Relaxed structures from a DFT study of Ag on Ta's site in Ta3N5 (Cmcm)

They can include metastable forms and reference structures, such as a clean host or a free molecule. Learned potentials proposed many of the starting structures, and made any amorphous part.

A periodic cell (1 Ag, 50 N and 29 Ta atoms, charge +1, net moment 1 μB), relaxed in HSE06 with forces of up to 0.19 eV/Å left:
80
Lattice="0 -10.2616 0 0 0 10.2984 -9.6807 -5.1308 0" pbc="T T T"
Ta -7.703 -11.691 0.628
Ta -3.876 -11.635 0.598
Ta -5.824 -6.524 0.616
Ta -1.976 -6.534 0.634
N -7.782 -7.138 0.746
Ta -0.026 -1.37 0.652
N -5.792 -12.268 0.753
N -3.896 -7.125 0.757
N -0.004 -7.139 0.763
N -1.943 -1.996 0.765
N -7.709 -9.824 1.221
N -3.875 -9.805 1.216
N -5.829 -4.672 1.197
N -1.975 -4.67 1.241
N -0.034 -9.822 1.268
N -7.713 -12.688 2.531
N -5.816 -7.6 2.542
Ta -7.691 -8.289 2.553
Ta -3.877 -8.276 2.575
Ta -0.002 -8.192 2.591
N -1.956 -7.62 2.553
Ta -5.816 -3.15 2.587
Ta -2.017 -3.154 2.588
N -3.885 -2.465 2.583
N 0 -2.398 2.577
N -7.775 -9.772 3.925
N -3.919 -9.784 3.934
N -5.778 -4.686 3.902
N -1.959 -4.616 3.96
N -9.249 -14.818 4.115
N -0.011 -6.971 4.192
N -7.718 -7.147 4.347
Ta -9.63 -6.553 4.308
N -5.825 -12.273 4.398
N -3.877 -7.118 4.36
N -1.92 -1.873 4.357
Ta -7.791 -11.644 4.477
Ta -3.895 -11.615 4.537
Ta -5.778 -6.522 4.535
Ta -1.882 -6.552 4.596
N -8.774 -14.611 5.361
N -7.883 -13.608 5.673
Ta -7.741 -8.868 5.749
Ta -5.805 -3.794 5.746
Ta -1.93 -3.716 5.742
Ta -3.863 -8.862 5.775
N -5.838 -8.297 5.912
N -2.013 -8.184 5.934
N -9.666 -7.984 5.898
N -3.854 -3.181 5.899
N -7.779 -10.782 6.324
N -3.858 -10.754 6.365
N -5.815 -5.638 6.356
N -1.827 -5.553 6.389
Ag -0.6 -9.788 6.909
N -5.868 -12.99 7.629
Ta -3.902 -12.293 7.703
Ta -7.809 -12.241 7.716
Ta -5.806 -7.175 7.739
Ta -1.92 -7.122 7.692
N -1.953 -2.695 7.748
N -7.746 -7.907 7.753
N -3.907 -7.844 7.754
N -0.008 -7.663 7.932
Ta -0.007 -2.19 7.94
N -0.046 -0.502 8.976
N -7.72 -10.778 9.068
N -3.883 -10.764 9.071
N -5.849 -5.644 9.069
N -2.029 -5.619 9.109
N -3.914 -3.172 9.505
N -7.741 -13.44 9.558
N -5.814 -8.311 9.555
N -1.958 -8.298 9.557
N -0.017 -3.243 9.566
Ta -7.696 -8.947 9.701
Ta -3.876 -8.906 9.676
Ta -0.021 -8.817 9.711
Ta -5.843 -3.796 9.672
Ta -2.03 -3.803 9.706

A periodic cell (1 Ag, 50 N and 29 Ta atoms, charge -2, net moment 2 μB), relaxed in HSE06 with forces of up to 0.18 eV/Å left:
80
Lattice="0 -10.2616 0 0 0 10.2984 -9.6807 -5.1308 0" pbc="T T T"
Ta -7.734 -11.637 0.61
Ta -3.86 -11.636 0.622
Ta -9.677 -6.5 0.613
Ta -5.812 -6.506 0.624
Ta -1.936 -6.505 0.61
N -0.001 -7.094 0.735
N -5.799 -12.24 0.762
N -7.748 -7.102 0.769
N -3.881 -7.109 0.76
N -1.934 -1.972 0.769
N -7.751 -9.793 1.226
N -3.891 -9.784 1.222
N -0.003 -9.773 1.193
N -5.797 -4.653 1.222
N -1.939 -4.66 1.225
N -0.003 -2.487 2.546
N -7.727 -12.693 2.561
Ta -7.772 -8.264 2.578
Ta -3.897 -8.246 2.568
Ta -0.013 -8.223 2.569
N -5.819 -7.569 2.561
N -1.957 -7.564 2.559
Ta -5.809 -3.114 2.575
Ta -1.933 -3.13 2.58
N -3.864 -2.432 2.565
N -0.001 -9.839 3.733
N -7.711 -9.788 3.937
N -3.881 -9.781 3.931
N -1.97 -4.657 3.935
N -5.797 -4.649 3.931
N -0.002 -7.015 4.29
N -5.785 -12.237 4.359
N -7.751 -7.106 4.368
N -3.9 -7.103 4.356
N -1.93 -1.977 4.373
Ta -7.744 -11.668 4.549
Ta -3.853 -11.636 4.536
Ta -5.823 -6.5 4.538
Ta -1.938 -6.536 4.549
Ta -9.676 -6.442 4.554
Ta -7.753 -8.906 5.75
Ta -1.922 -3.771 5.748
Ta -3.892 -8.884 5.758
Ag -0.004 -8.855 5.812
Ta -5.789 -3.751 5.767
N -7.636 -13.338 5.924
N -9.675 -8.388 5.929
N -5.818 -8.264 5.916
N -2.045 -8.203 5.931
N -3.854 -3.133 5.915
N -7.71 -10.737 6.377
N -3.862 -10.74 6.369
N -9.67 -5.775 6.356
N -5.813 -5.61 6.368
N -1.962 -5.604 6.375
Ta -7.729 -12.281 7.704
Ta -3.848 -12.276 7.726
N -7.735 -7.861 7.747
Ta -9.67 -7.167 7.708
Ta -1.925 -7.15 7.707
Ta -5.809 -7.147 7.73
N -1.935 -2.72 7.743
N -5.768 -12.965 7.753
N -3.908 -7.835 7.76
N -9.676 -12.811 7.853
N -7.697 -10.739 9.085
N -3.863 -10.741 9.082
N -9.676 -5.617 9.068
N -5.807 -5.611 9.081
N -1.975 -5.608 9.083
N -7.724 -13.426 9.54
N -1.95 -8.297 9.539
N -5.817 -8.278 9.558
N 0.001 -3.17 9.568
N -3.86 -3.147 9.555
Ta -7.751 -8.894 9.68
Ta -3.885 -8.886 9.675
Ta -0.002 -8.884 9.655
Ta -5.802 -3.757 9.68
Ta -1.937 -3.766 9.682

A periodic cell (1 Ag, 50 N and 29 Ta atoms, net moment 2 μB), relaxed in HSE06 with forces of up to 0.55 eV/Å left:
80
Lattice="0 -10.2616 0 0 0 10.2984 -9.6807 -5.1308 0" pbc="T T T"
Ta -7.683 -11.663 0.592
Ta -3.854 -11.623 0.62
Ta -5.813 -6.493 0.624
Ta -1.985 -6.527 0.611
N -9.678 -12.232 0.73
Ta -9.675 -6.504 0.679
N -5.782 -12.249 0.754
N -7.753 -7.107 0.765
N -3.892 -7.114 0.752
N -1.922 -1.974 0.774
N -9.674 -14.919 1.193
N -7.71 -9.814 1.226
N -3.872 -9.785 1.223
N -5.803 -4.655 1.216
N -1.973 -4.673 1.23
N -7.716 -12.71 2.538
Ta -0.009 -8.134 2.499
N -9.671 -7.602 2.536
N -5.794 -7.596 2.543
N -1.965 -7.561 2.533
Ta -7.652 -8.319 2.555
Ta -3.874 -8.262 2.582
Ta -2.025 -3.174 2.565
Ta -5.823 -3.132 2.584
N -3.874 -2.456 2.557
N -3.878 -9.776 3.938
N -0.021 -9.765 3.859
N -5.803 -4.648 3.93
N -7.668 -9.786 3.956
N -1.975 -4.641 3.955
N -9.68 -12.122 4.183
N -7.695 -7.128 4.335
N -5.792 -12.239 4.359
N -3.875 -7.101 4.363
Ta -9.649 -6.78 4.377
N -1.95 -1.954 4.356
Ta -3.889 -11.617 4.544
Ta -7.79 -11.707 4.597
Ta -1.879 -6.561 4.593
Ta -5.773 -6.478 4.56
N -9.352 -15.132 5.031
Ta -7.697 -8.892 5.731
Ta -1.967 -3.742 5.737
Ta -3.85 -8.857 5.777
Ta -5.832 -3.717 5.779
N -7.657 -13.284 5.934
N -5.811 -8.282 5.927
N -2.007 -8.172 5.936
N -9.666 -8.1 5.912
N -3.853 -3.147 5.92
N -7.85 -10.703 6.391
N -3.84 -10.741 6.37
N -5.829 -5.609 6.368
N -1.847 -5.565 6.384
Ag -0.569 -9.743 6.939
Ta -7.766 -12.283 7.662
Ta -3.869 -12.273 7.731
Ta -5.795 -7.137 7.739
Ta -1.918 -7.116 7.689
N -5.764 -12.976 7.753
N -7.732 -7.849 7.768
N -3.902 -7.833 7.764
N -1.937 -2.72 7.758
N -0.004 -7.612 7.941
Ta -9.67 -7.321 7.954
N -0.029 -0.49 8.934
N -7.63 -10.746 9.088
N -3.848 -10.748 9.084
N -5.813 -5.618 9.083
N -2.035 -5.604 9.093
N -7.727 -13.431 9.542
N -9.674 -8.346 9.59
N -5.797 -8.286 9.56
N -1.952 -8.288 9.556
N -3.873 -3.15 9.563
Ta -7.662 -8.933 9.688
Ta -3.868 -8.891 9.676
Ta -0.003 -8.822 9.668
Ta -5.814 -3.761 9.667
Ta -2.012 -3.789 9.699

A periodic cell (1 Ag, 50 N and 29 Ta atoms), relaxed in HSE06 with forces of up to 0.51 eV/Å left:
80
Lattice="0 -10.2616 0 0 0 10.2984 -9.6807 -5.1308 0" pbc="T T T"
Ta -7.671 -11.656 0.578
Ta -3.851 -11.621 0.627
Ta -5.808 -6.492 0.631
Ta -1.989 -6.526 0.597
N -9.676 -12.21 0.721
Ta -9.665 -6.509 0.698
N -5.781 -12.246 0.762
N -7.745 -7.103 0.758
N -3.889 -7.115 0.763
N -1.923 -1.972 0.765
N -9.65 -14.902 1.183
N -7.708 -9.813 1.229
N -3.874 -9.784 1.229
N -5.802 -4.654 1.222
N -1.974 -4.677 1.232
N -7.718 -12.729 2.546
Ta -0.005 -8.1 2.464
N -9.672 -7.633 2.486
N -1.961 -7.582 2.543
Ta -7.661 -8.333 2.557
Ta -3.879 -8.263 2.59
N -5.8 -7.596 2.554
Ta -2.018 -3.193 2.557
Ta -5.819 -3.134 2.586
N -3.868 -2.46 2.558
N -0.076 -9.92 3.759
N -3.87 -9.781 3.943
N -5.801 -4.649 3.937
N -7.678 -9.779 3.964
N -1.958 -4.649 3.958
N -9.676 -12.137 4.188
N -7.714 -7.109 4.345
Ta -9.666 -6.775 4.339
N -5.79 -12.237 4.36
N -3.874 -7.105 4.372
N -1.95 -1.975 4.366
Ta -3.889 -11.626 4.55
Ta -7.791 -11.712 4.603
Ta -1.873 -6.566 4.591
Ta -5.778 -6.483 4.564
N -9.483 -15.08 4.957
Ta -7.717 -8.883 5.743
Ta -1.948 -3.742 5.743
Ta -3.857 -8.861 5.781
Ta -5.819 -3.718 5.783
N -7.647 -13.285 5.939
N -5.818 -8.277 5.93
N -2.004 -8.191 5.94
N -3.844 -3.149 5.928
N -9.67 -8.105 5.958
N -7.85 -10.698 6.393
N -3.856 -10.744 6.373
N -5.826 -5.608 6.374
N -1.856 -5.572 6.383
Ag -0.548 -9.669 6.947
Ta -7.758 -12.273 7.659
Ta -3.869 -12.272 7.737
Ta -5.791 -7.137 7.741
Ta -1.918 -7.11 7.692
N -5.759 -12.978 7.762
N -7.723 -7.849 7.783
N -3.897 -7.833 7.767
N -1.94 -2.721 7.777
N -9.679 -12.705 7.952
Ta -9.667 -7.323 7.955
N -0.012 -0.476 8.905
N -7.612 -10.738 9.091
N -3.844 -10.747 9.088
N -5.805 -5.616 9.088
N -2.045 -5.599 9.096
N -7.725 -13.424 9.544
N -9.67 -8.34 9.599
N -5.788 -8.283 9.567
N -1.947 -8.287 9.562
N -3.875 -3.148 9.573
Ta -9.676 -13.957 9.654
Ta -7.654 -8.919 9.69
Ta -3.863 -8.892 9.68
Ta -5.813 -3.761 9.667
Ta -2.014 -3.776 9.697

The host's own cell (Ta3N5), relaxed in DD-RSH-CAM with the lattice held:
{"group": "Cmcm", "cell": {"a": 3.872, "b": 10.262, "c": 10.298}, "sites": [["N", "4c", 0, 0.2374, 0.25], ["N", "8f", 0, 0.0468, 0.6182], ["N", "8f", 0, 0.307, 0.5745], ["Ta", "4c", 0, 0.196, 0.75], ["Ta", "8f", 0, 0.1336, 0.0598]]}

A periodic cell (1 Ag, 50 N and 29 Ta atoms, charge +3, net moment 1 μB), relaxed in DD-RSH-CAM with forces of up to 0.54 eV/Å left:
80
Lattice="0 -10.2616 0 0 0 10.2984 -9.6807 -5.1308 0" pbc="T T T"
Ta -7.73 -11.632 0.585
Ta -3.876 -11.636 0.59
Ta -9.608 -6.477 0.606
Ta -5.745 -6.481 0.599
N -5.807 -12.249 0.738
N -7.688 -7.102 0.745
Ta -1.931 -6.517 0.675
N -1.898 -1.976 0.72
N -9.665 -12.252 0.751
N -3.844 -7.121 0.767
N -9.668 -14.914 1.171
N -7.67 -9.776 1.195
N -3.845 -9.789 1.201
N -5.819 -4.651 1.194
N -1.993 -4.641 1.225
Ta -7.617 -8.265 2.529
N -1.926 -7.558 2.539
N -9.648 -7.537 2.504
Ta -5.823 -3.118 2.547
Ta -2.006 -3.091 2.515
N -3.87 -2.431 2.525
Ta -9.657 -13.39 2.603
N -7.738 -12.701 2.561
Ta -3.824 -8.299 2.604
N -5.735 -7.594 2.575
N -9.632 -14.972 3.886
N -3.792 -9.795 3.942
N -7.719 -9.74 3.928
N -5.699 -4.652 3.897
N -1.889 -4.563 3.889
Ta -9.631 -6.593 4.203
N -5.793 -12.244 4.324
N -7.686 -7.061 4.321
N -0.021 -6.998 4.266
Ta -1.887 -6.352 4.377
N -1.937 -1.991 4.37
Ta -7.749 -11.624 4.506
Ta -3.891 -11.638 4.517
N -3.781 -7.192 4.478
Ta -5.753 -6.463 4.497
Ta -7.826 -8.852 5.722
Ta -5.77 -3.754 5.749
Ag -9.572 -13.945 5.785
Ta -4.113 -8.893 5.796
Ta -1.92 -3.671 5.789
N -7.588 -13.268 5.889
N -5.888 -8.349 5.901
N -9.673 -7.969 5.903
N -3.831 -3.158 5.903
N -4.093 -10.787 6.348
N -7.895 -10.676 6.35
N -1.874 -5.662 6.257
N -5.822 -5.632 6.322
N -1.8 -9.802 6.467
N -1.221 -10.656 6.831
N -3.746 -7.812 7.521
N -5.784 -12.982 7.73
Ta -3.919 -12.29 7.719
Ta -7.762 -12.231 7.659
N -7.701 -7.755 7.74
N -0.036 -7.672 7.749
Ta -5.774 -7.093 7.738
N -1.943 -2.782 7.742
Ta -1.881 -6.916 7.83
Ta -9.637 -7.228 7.919
N -9.591 -5.598 9.004
N -7.661 -10.723 9.063
N -3.798 -10.749 9.058
N -5.744 -5.606 9.061
N -1.901 -5.561 9.119
N -7.748 -13.387 9.489
N -9.636 -8.315 9.524
N -5.717 -8.282 9.473
N -1.924 -8.252 9.534
N -3.879 -3.15 9.556
Ta -9.666 -13.958 9.682
Ta -7.629 -8.898 9.662
Ta -3.808 -8.914 9.706
Ta -5.828 -3.733 9.663
Ta -1.984 -3.696 9.72

A periodic cell (1 Ag, 50 N and 29 Ta atoms, charge +1, net moment 1 μB), relaxed in DD-RSH-CAM with forces of up to 0.34 eV/Å left:
80
Lattice="0 -10.2616 0 0 0 10.2984 -9.6807 -5.1308 0" pbc="T T T"
Ta -7.744 -11.627 0.597
Ta -3.872 -11.646 0.605
Ta -9.611 -6.466 0.587
Ta -5.752 -6.484 0.608
N -9.671 -12.217 0.744
N -5.807 -12.245 0.746
N -7.696 -7.099 0.748
Ta -1.919 -6.514 0.689
N -1.892 -1.963 0.717
N -3.857 -7.117 0.785
N -9.672 -14.895 1.116
N -7.731 -9.763 1.206
N -3.871 -9.79 1.206
N -5.812 -4.657 1.205
N -1.947 -4.633 1.231
N -1.94 -7.58 2.542
N -9.654 -7.503 2.537
Ta -5.818 -3.122 2.545
Ta -1.964 -3.078 2.528
N -3.854 -2.419 2.517
Ta -9.661 -13.417 2.599
N -7.728 -12.729 2.552
Ta -7.672 -8.253 2.564
Ta -3.846 -8.298 2.615
N -5.763 -7.586 2.596
N -9.675 -14.988 3.776
N -3.774 -9.806 3.945
N -7.668 -9.735 3.934
N -5.711 -4.661 3.906
N -1.945 -4.575 3.883
N 0 -6.877 4.176
N -5.781 -12.258 4.31
Ta -9.663 -6.509 4.298
N -7.714 -7.039 4.373
Ta -1.896 -6.364 4.374
N -1.945 -2.034 4.377
Ta -3.881 -11.651 4.513
Ta -7.741 -11.644 4.543
N -3.79 -7.198 4.473
Ta -5.76 -6.47 4.517
Ta -7.807 -8.862 5.729
Ag -0.075 -8.581 5.729
Ta -4.05 -8.917 5.823
Ta -5.784 -3.732 5.751
Ta -1.92 -3.705 5.793
N -7.591 -13.256 5.908
N -5.843 -8.356 5.912
N -9.679 -8.129 5.937
N -3.84 -3.16 5.915
N -4.132 -10.806 6.343
N -1.889 -5.685 6.256
N -5.814 -5.625 6.338
N -7.855 -10.681 6.363
N -0.926 -0.503 6.444
N -1.743 -9.957 6.542
N -3.75 -7.825 7.552
Ta -3.903 -12.288 7.724
Ta -7.753 -12.244 7.663
N -7.701 -7.745 7.726
Ta -5.768 -7.101 7.73
N -1.955 -2.78 7.745
N -5.771 -13.002 7.755
N -0.033 -7.583 7.842
Ta -9.656 -7.212 7.859
Ta -1.884 -6.933 7.852
N -9.592 -5.587 8.979
N -7.633 -10.715 9.076
N -3.806 -10.745 9.063
N -5.738 -5.608 9.068
N -1.942 -5.557 9.128
N -7.738 -13.388 9.502
N -9.641 -8.296 9.511
N -5.731 -8.279 9.481
Ta -9.674 -13.969 9.625
N -1.941 -8.249 9.56
N -3.872 -3.143 9.574
Ta -7.652 -8.89 9.671
Ta -3.818 -8.913 9.708
Ta -5.823 -3.736 9.662
Ta -1.966 -3.689 9.72

A periodic cell (1 Ag, 50 N and 29 Ta atoms, charge -1, net moment 1 μB), relaxed in DD-RSH-CAM with forces of up to 0.10 eV/Å left:
80
Lattice="0 -10.2616 0 0 0 10.2984 -9.6807 -5.1308 0" pbc="T T T"
Ta -7.73 -11.635 0.609
Ta -3.859 -11.639 0.621
Ta -9.674 -6.505 0.615
Ta -5.812 -6.509 0.621
Ta -1.938 -6.505 0.612
N 0 -7.099 0.735
N -5.8 -12.245 0.767
N -7.748 -7.106 0.771
N -3.879 -7.113 0.766
N -1.932 -1.977 0.772
N -7.75 -9.791 1.218
N -3.883 -9.788 1.221
N -0.004 -9.779 1.21
N -5.803 -4.657 1.221
N -1.936 -4.659 1.218
Ta -0.012 -8.236 2.54
N -0.001 -2.484 2.545
N -7.742 -12.684 2.573
Ta -7.767 -8.279 2.571
Ta -3.892 -8.255 2.563
N -5.816 -7.589 2.566
N -1.942 -7.552 2.569
Ta -5.812 -3.123 2.569
Ta -1.934 -3.144 2.571
N -3.866 -2.453 2.57
N -0.003 -9.866 3.707
N -7.768 -9.809 3.94
N -3.866 -9.789 3.931
N -5.811 -4.656 3.933
N -1.911 -4.678 3.939
N -5.786 -12.241 4.364
N -0.003 -7.158 4.397
N -7.747 -7.125 4.365
N -3.897 -7.109 4.362
N -1.93 -1.996 4.369
Ta -3.848 -11.645 4.529
Ta -9.674 -6.5 4.55
Ta -5.825 -6.508 4.532
Ta -7.713 -11.681 4.566
Ta -1.966 -6.545 4.565
Ag -0.005 -8.873 5.676
Ta -7.752 -8.909 5.754
Ta -3.899 -8.907 5.762
Ta -5.782 -3.77 5.774
Ta -1.921 -3.775 5.754
N -7.643 -13.362 5.937
N -9.673 -8.32 5.92
N -5.822 -8.278 5.917
N -2.037 -8.226 5.945
N -3.848 -3.148 5.914
N -9.675 -5.688 6.315
N -3.871 -10.755 6.366
N -7.705 -10.742 6.381
N -5.802 -5.622 6.366
N -1.968 -5.609 6.379
N -5.771 -12.971 7.744
Ta -7.729 -12.285 7.715
Ta -3.847 -12.278 7.725
N -7.744 -7.838 7.74
N -3.901 -7.841 7.75
Ta -1.921 -7.153 7.723
Ta -9.67 -7.116 7.722
Ta -5.805 -7.148 7.729
N -1.924 -2.698 7.733
N -9.675 -12.83 7.851
N -7.714 -10.738 9.083
N -3.863 -10.746 9.083
N -9.673 -5.598 9.07
N -5.803 -5.616 9.083
N -1.957 -5.607 9.083
N -7.721 -13.422 9.543
N -1.952 -8.293 9.541
N -3.857 -3.153 9.547
N 0.001 -3.141 9.541
Ta -0.001 -8.864 9.646
N -5.817 -8.284 9.552
Ta -7.75 -8.891 9.669
Ta -3.886 -8.891 9.672
Ta -5.8 -3.762 9.677
Ta -1.936 -3.763 9.675

A periodic cell (1 Ag, 50 N and 29 Ta atoms, charge -3, net moment 1 μB), relaxed in DD-RSH-CAM with forces of up to 0.12 eV/Å left:
80
Lattice="0 -10.2616 0 0 0 10.2984 -9.6807 -5.1308 0" pbc="T T T"
Ta -7.735 -11.639 0.612
Ta -3.858 -11.633 0.631
Ta -9.677 -6.491 0.594
Ta -5.815 -6.505 0.634
Ta -1.935 -6.51 0.616
N -0.001 -7.09 0.74
N -5.799 -12.238 0.765
N -7.754 -7.098 0.773
N -3.884 -7.108 0.764
N -1.931 -1.967 0.774
N 0 -9.77 1.148
N -7.752 -9.796 1.232
N -3.9 -9.783 1.23
N -5.79 -4.652 1.227
N -1.941 -4.666 1.23
N -0.006 -2.525 2.542
N -7.727 -12.706 2.561
Ta -7.773 -8.275 2.581
Ta -3.903 -8.246 2.574
Ta -0.016 -8.239 2.569
N -5.825 -7.566 2.559
N -1.962 -7.58 2.562
Ta -5.81 -3.113 2.578
Ta -1.939 -3.142 2.581
N -3.864 -2.429 2.561
N -0.003 -9.9 3.637
N -7.702 -9.793 3.942
N -3.877 -9.771 3.938
N -1.98 -4.663 3.938
N -5.8 -4.638 3.935
N -3.908 -7.086 4.347
N -0.001 -7.019 4.272
N -5.776 -12.223 4.35
N -7.748 -7.106 4.361
N -1.935 -1.981 4.366
Ta -3.849 -11.621 4.544
Ta -9.677 -6.457 4.506
Ta -5.828 -6.485 4.548
Ta -7.746 -11.68 4.569
Ta -1.937 -6.549 4.573
Ag -0.003 -8.991 5.697
Ta -7.75 -8.905 5.746
Ta -1.923 -3.775 5.741
Ta -3.887 -8.853 5.772
Ta -5.788 -3.722 5.776
N -7.595 -13.284 5.947
N -9.675 -8.418 5.929
N -5.819 -8.245 5.919
N -3.849 -3.117 5.92
N -2.083 -8.149 5.955
N -9.671 -5.832 6.33
N -7.72 -10.722 6.388
N -3.852 -10.728 6.375
N -5.823 -5.598 6.375
N -1.944 -5.591 6.388
Ta -7.737 -12.281 7.704
Ta -3.843 -12.264 7.728
Ta -9.669 -7.179 7.703
Ta -5.812 -7.134 7.733
Ta -1.914 -7.149 7.71
N -1.934 -2.726 7.748
N -5.747 -12.965 7.773
N -7.732 -7.866 7.752
N -3.924 -7.836 7.784
N -9.673 -12.754 7.912
N -9.673 -5.623 9.046
N -7.681 -10.736 9.094
N -3.864 -10.736 9.086
N -5.805 -5.605 9.087
N -1.99 -5.605 9.097
N -7.716 -13.426 9.542
N -1.957 -8.302 9.54
Ta -0.004 -8.877 9.627
N -9.678 -8.311 9.573
N -5.825 -8.27 9.569
N -3.851 -3.137 9.568
Ta -7.75 -8.899 9.684
Ta -3.892 -8.882 9.677
Ta -5.795 -3.751 9.678
Ta -1.938 -3.767 9.682

A periodic cell (1 Ag, 50 N and 29 Ta atoms, charge +1, net moment 1 μB), relaxed in DD-RSH-CAM with forces of up to 0.15 eV/Å left:
80
Lattice="0 -10.2616 0 0 0 10.2984 -9.6807 -5.1308 0" pbc="T T T"
Ta -7.704 -11.696 0.63
Ta -3.876 -11.637 0.598
Ta -5.825 -6.522 0.617
Ta -1.978 -6.534 0.635
N -7.78 -7.141 0.747
Ta -0.023 -1.369 0.657
N -5.793 -12.272 0.755
N -3.897 -7.126 0.758
N -0.007 -7.148 0.766
N -1.943 -1.998 0.767
N -7.705 -9.83 1.219
N -3.876 -9.807 1.214
N -5.828 -4.671 1.198
N -1.978 -4.672 1.242
N -0.035 -9.824 1.27
N -7.713 -12.69 2.535
Ta -7.685 -8.295 2.549
N -5.815 -7.604 2.538
Ta -3.877 -8.28 2.574
Ta -0.002 -8.198 2.594
N -1.956 -7.623 2.554
N -9.677 -7.53 2.576
Ta -5.815 -3.151 2.592
Ta -2.019 -3.156 2.591
N -3.884 -2.467 2.583
N -7.77 -9.773 3.925
N -3.918 -9.784 3.933
N -5.774 -4.686 3.906
N -1.961 -4.615 3.962
N -9.236 -14.822 4.122
N -0.011 -6.968 4.189
N -7.714 -7.151 4.342
Ta -9.626 -6.559 4.3
N -5.821 -12.273 4.396
N -3.88 -7.117 4.352
N -1.92 -1.871 4.353
Ta -7.787 -11.642 4.481
Ta -3.894 -11.614 4.539
Ta -5.777 -6.521 4.534
Ta -1.886 -6.547 4.596
N -8.765 -14.613 5.367
N -7.877 -13.606 5.67
Ta -7.742 -8.867 5.749
Ta -1.927 -3.709 5.742
Ta -3.866 -8.859 5.774
Ta -5.805 -3.79 5.75
N -5.839 -8.295 5.913
N -2.027 -8.166 5.93
N -9.662 -7.98 5.896
N -3.849 -3.176 5.901
N -7.782 -10.782 6.326
N -3.858 -10.75 6.366
N -5.812 -5.635 6.353
N -1.822 -5.546 6.388
Ag -0.644 -9.79 6.899
N -5.867 -12.989 7.63
Ta -3.904 -12.291 7.702
Ta -7.808 -12.237 7.716
Ta -5.808 -7.173 7.74
Ta -1.923 -7.116 7.686
N -7.746 -7.909 7.755
N -3.911 -7.841 7.757
N -1.954 -2.691 7.751
N -0.009 -7.66 7.936
Ta -0.004 -2.185 7.943
N -0.033 -0.508 8.979
N -7.72 -10.779 9.07
N -3.884 -10.764 9.073
N -5.849 -5.645 9.069
N -2.033 -5.621 9.109
N -3.917 -3.172 9.504
N -7.742 -13.441 9.557
N -5.814 -8.31 9.556
N -1.959 -8.297 9.553
N -0.018 -3.246 9.561
Ta -7.693 -8.95 9.7
Ta -3.877 -8.906 9.673
Ta -0.023 -8.823 9.707
Ta -5.845 -3.798 9.671
Ta -2.036 -3.805 9.706

A periodic cell (1 Ag, 50 N and 29 Ta atoms, charge -2, net moment 2 μB), relaxed in DD-RSH-CAM with forces of up to 0.19 eV/Å left:
80
Lattice="0 -10.2616 0 0 0 10.2984 -9.6807 -5.1308 0" pbc="T T T"
Ta -7.733 -11.637 0.611
Ta -3.86 -11.636 0.623
Ta -9.676 -6.5 0.614
Ta -5.812 -6.507 0.625
Ta -1.936 -6.505 0.611
N -0.001 -7.094 0.734
N -5.798 -12.242 0.763
N -7.749 -7.103 0.77
N -3.882 -7.11 0.761
N -1.934 -1.973 0.771
N -7.751 -9.794 1.225
N -3.892 -9.784 1.222
N -0.004 -9.773 1.192
N -5.797 -4.654 1.222
N -1.939 -4.661 1.225
N -0.003 -2.49 2.546
N -7.727 -12.695 2.56
Ta -7.772 -8.267 2.578
Ta -3.899 -8.249 2.568
Ta -0.014 -8.222 2.566
N -5.82 -7.571 2.561
N -1.958 -7.567 2.558
Ta -5.808 -3.116 2.575
Ta -1.934 -3.134 2.58
N -3.864 -2.434 2.565
N -0.001 -9.844 3.726
N -7.712 -9.79 3.937
N -3.881 -9.783 3.931
N -5.796 -4.65 3.931
N -1.97 -4.659 3.936
N -0.002 -7.014 4.284
N -5.784 -12.238 4.357
N -7.751 -7.108 4.367
N -3.901 -7.104 4.355
N -1.93 -1.98 4.372
Ta -7.743 -11.669 4.548
Ta -3.852 -11.636 4.535
Ta -5.823 -6.5 4.537
Ta -1.938 -6.536 4.548
Ta -9.676 -6.446 4.554
Ta -1.922 -3.771 5.748
Ta -7.753 -8.906 5.751
Ta -3.895 -8.884 5.759
Ag -0.005 -8.852 5.815
Ta -5.787 -3.751 5.768
N -7.631 -13.333 5.926
N -9.675 -8.389 5.932
N -5.819 -8.263 5.918
N -2.05 -8.198 5.933
N -3.853 -3.131 5.917
N -7.711 -10.736 6.377
N -3.863 -10.74 6.369
N -9.67 -5.781 6.353
N -5.812 -5.609 6.368
N -1.962 -5.603 6.374
Ta -7.727 -12.278 7.704
Ta -3.847 -12.273 7.726
N -7.735 -7.86 7.747
Ta -9.67 -7.166 7.71
Ta -5.809 -7.144 7.731
Ta -1.926 -7.147 7.707
N -1.935 -2.719 7.744
N -5.766 -12.963 7.754
N -3.909 -7.833 7.761
N -9.676 -12.802 7.858
N -7.696 -10.738 9.086
N -3.862 -10.741 9.082
N -9.675 -5.616 9.069
N -5.807 -5.61 9.082
N -1.975 -5.607 9.084
N -7.724 -13.425 9.539
N -1.951 -8.296 9.537
N -5.818 -8.277 9.557
N 0.001 -3.169 9.568
N -3.86 -3.146 9.554
Ta -7.751 -8.894 9.679
Ta -3.886 -8.886 9.674
Ta -0.003 -8.883 9.652
Ta -5.802 -3.757 9.679
Ta -1.938 -3.766 9.681
